DFT results

SCAN run on rock-salt InSe [Fm-3m, cubic] finished: bulk modulus = 65 GPa [experiment: bulk modulus 51.2 GPa (rock-salt, high-pressure phase, extrapolated to zero pressure, powder XRD)]
PBE+D3(BJ) run on Sn2S3Se [P3m1, trigonal], at 0.5 GPa (remark: doubtful) finished: mean electronic relative permittivity = 9.420
r2SCAN+D3(BJ) run on CsCl-type CsAu [Pm-3m] finished: electron effective mass = 0.25 m_e
PET-OMat-S (machine-learned potential) run on Ge3SSe2 [I4/mmm] finished: lowest optical phonon at the zone centre (negative if imaginary) = -128.0 cm⁻¹
DFT (PBEsol) run on NbHg6 [Fm-3m, cubic], on the lattice of CrHg6 finished: mean distance to the nearest neighbour = 3.036 Å, mean distance from the Nb site to its 12 nearest neighbours = 3.036 Å
DFT (r2SCAN) run on ScAlNb2O8 [C222, orthorhombic], +1.2% biaxial strain in the (010) plane finished: lattice constant a = 5.535 Å, lattice constant b = 9.691 Å, lattice constant c = 5.547 Å, density = 4.306 g/cm³, mean distance to the nearest neighbour = 1.966 Å, shortest distance from Sc to its first shell of neighbours = 2.099 Å
revPBE run on antiperovskite Ti3AlC (remark: without LO-TO splitting) finished: highest zone-center phonon = 674 cm-1
GLLB-SC run on CsCl-type RbCl, +0.5% biaxial strain in the (110) plane finished: calculated smallest direct gap = 9.481 eV [experiment: unstrained RbCl (Fm-3m): band gap 8.3 eV]
DFT (PBEsol) run on HfTiO4 [Pmn2_1, orthorhombic], +3% uniaxial strain along [010] finished: lattice constant a = 3.893 Å, lattice constant b = 6.394 Å, lattice constant c = 8.956 Å, density = 4.325 g/cm³, mean distance to the nearest neighbour = 1.887 Å, shortest distance from Hf to its first shell of neighbours = 1.956 Å [experiment: unstrained HfTiO4 (Pbcn): density 7.21 g/cm³]
DFT (PBEsol) run on NiAgCu2 [I-4m2, tetragonal], -2.4% uniaxial strain along [110] finished: volume = 12.3 Å³/atom
DFT (r2SCAN) run on Pt2Mo-type VNi2 [Immm, orthorhombic], -1% uniaxial strain along [100] finished: lattice constant a = 2.478 Å, lattice constant b = 3.560 Å, lattice constant c = 7.524 Å, density = 8.424 g/cm³, mean distance to the nearest neighbour = 2.478 Å, shortest distance from Ni to its first shell of neighbours = 2.478 Å [experiment: VNi2 (Immm): a = 2.559, b = 3.549, c = 7.641 Å (diffraction, on the paper's own axes)]
DFT (PBE) run on PbSiGe2 [R3m, rhombohedral], +0.8% uniaxial strain along [0001] finished: volume = 27.4 Å³/atom